Computed values

| Formula | Space group | System | Method | Remark | Result | experimental value |
|---|---|---|---|---|---|---|
| YLiO2 | R-3m | - | DD-RSH-CAM | - | calculated smallest direct gap 6.581 eV; median energy of the optical transitions 12.20 eV | - |
| Rb2Zn2OSeS | Cm | - | GGA-PBEsol | - | mean electronic relative permittivity 4.653; long-wavelength refractive index (mean over directions) 2.157 | - |
| FeIr2Rh | I-4m2 | at 2 GPa | GGA-PBEsol | without LO-TO splitting | highest zone-center phonon frequency 223 cm-1 | - |
| BaSrAgBi | F-43m | +1.5% biaxial strain in the (111) plane | PET-OMAD-S (machine-learned potential) | - | volume 34.1 Å³/atom | - |
| rhombohedral LaAlO3 | R-3c | - | r²SCAN | - | lowest optical phonon at the zone centre (negative if imaginary) 30.37 cm⁻¹; mean lattice thermal conductivity at 300 K 10.53 W/(m K); lattice thermal conductivity across the c axis at 300 K 9.774 W/(m K); lattice thermal conductivity along the c axis at 300 K 12.03 W/(m K); mean lattice thermal conductivity at 300 K with a single isotope of each element 10.54 W/(m K) | thermal conductivity = 9 W/(m K) (295 K), thermal conductivity = 11.5 W/(m K) (295 K, dc heated bar) |
| HfAuMg2 | F-43m | - | SevenNet-l3i5 (machine-learned potential) | - | shear modulus (Hill average) 12.15 GPa; Young's modulus (Hill average) 34.90 GPa; elastic constant C11 92.65 GPa; elastic constant C12 89.66 GPa; elastic constant C44 33.68 GPa; Poisson's ratio (Hill average) 0.436 | - |
| WMnCoGa | I4/mmm | - | AM05 | - | density of states within about 0.4 eV of the Fermi level 0.824 states/eV per atom | - |
| Na4BaAs2 | R-3m | - | vdW-DF-cx | - | bulk modulus 27 GPa | - |
| GaAlN2 | Pmmn | -3% biaxial strain in the (100) plane, other dimensions held | HSE | - | calculated smallest direct gap 4.038 eV | - |
| TaPdCu4 | F-43m | - | r2SCAN+SOC | - | density of states within about 0.2 eV of the Fermi level 0.559 states/eV per atom | - |
| BaAlGa2Si | I4mm | - | PET-MAD-S 1.6 (machine-learned potential) | - | shear modulus (Hill average) 30.09 GPa; Young's modulus (Hill average) 76.36 GPa; elastic constant C11 77.24 GPa; elastic constant C12 51.12 GPa; elastic constant C13 35.44 GPa; elastic constant C33 97.32 GPa | - |
| Sc2InAlN4 | P4mm | - | HISS | - | volume 10.8 Å³/atom | - |
| K2SnSe3 | P-1 | -1% biaxial strain in the (001) plane | PET-OMAD-S (machine-learned potential) | - | energy relative to the unstrained cell 0.439 meV/atom; mean in-plane stress, positive in tension -0.215 GPa | - |
| Ba2Pt2ZnCd | C2/m | - | r²SCAN | - | volume 27.5 Å³/atom | - |
| STO | R-3 | -1.5% biaxial strain in the (10-10) plane | GGA-PBEsol | - | energy relative to the unstrained cell 3.798 meV/atom; mean in-plane stress, positive in tension -3.154 GPa | - |
| Ca2AuO2Br | R-3m | - | GGA-PBEsol | - | static dielectric constant 9.4 | - |
| IrRhCdAl | F-43m | - | HSE | - | density of states within about 0.2 eV of the Fermi level 0.231 states/eV per atom; mean Fermi velocity 10.11 10⁵ m/s; shear modulus (Hill average) 81.65 GPa; Young's modulus (Hill average) 215.7 GPa; elastic constant C11 295.3 GPa; elastic constant C12 153.7 GPa | - |
| TiAg2Sb | P4/mmm | - | HISS | - | density of states within about 0.2 eV of the Fermi level 0.425 states/eV per atom; mean Fermi velocity 5.092 10⁵ m/s | - |
| BaSr2AlO | P4/mmm | - | SOGGA | - | density of states within about 0.2 eV of the Fermi level 0.819 states/eV per atom; shear modulus (Hill average) 24.58 GPa; Young's modulus (Hill average) 61.42 GPa; elastic constant C11 66.29 GPa; elastic constant C12 38.55 GPa; elastic constant C13 20.40 GPa | - |
| CdHgIn2F10 | P-1 | - | r²SCAN | - | calculated band gap 2.94 eV | - |
| InGaAl2N4 | P-42m | at 5 GPa | PET-OMat-S (machine-learned potential) | - | volume 11.8 Å³/atom | - |
| calcium hydride | P42/mnm | - | LDA | - | volume 14.6 Å³/atom | CaH2 (Pnma): volume = 11.98 Å³/atom (diffraction) |
| Ba2Zn2O2SeTe | P3m1 | - | HISS | - | calculated smallest direct gap 2.281 eV | - |
| HfZr2Au | P4/mmm | - | BLYP | - | formation energy -0.34 eV/atom | - |
| Co2Pt8ZnCd | I4/mmm | - | HSE | - | net magnetic moment 0.47 μB/atom | - |
| MoIr | P4/mmm | on the lattice of VIr | r2SCAN-L | - | calculated band gap 0.00 eV | unstrained MoIr (Pmma): band gap = 0 eV (a metal, no gap) |
| Hf4NiGa | I422 | - | GGA-PBEsol | doubtful | phonon-limited resistivity at 300 K 121.2 μΩ cm | - |
| Hf3ZrSe8 | P-3m1 | - | LDA | doubtful: it includes the strain energy of another functional's geometry | formation energy -1.32 eV/atom | - |
| oxygen | P42/mnm | - | mTASK | - | net magnetic moment 1.00 μB/atom | - |
| KTlPdCl3Br | Pm | - | r²SCAN | - | mean electron effective mass 0.95 m_e | - |
| Pd2AlGa | P4/mmm | - | HSE12 | - | elastic Debye temperature 319.1 K | - |
| SrCaAuP | F-43m | - | PET-OMAD-S (machine-learned potential) | - | shear modulus (Hill average) 27.31 GPa; Young's modulus (Hill average) 70.03 GPa; elastic constant C11 115.1 GPa; elastic constant C12 22.74 GPa; elastic constant C44 18.94 GPa; Poisson's ratio (Hill average) 0.282 | - |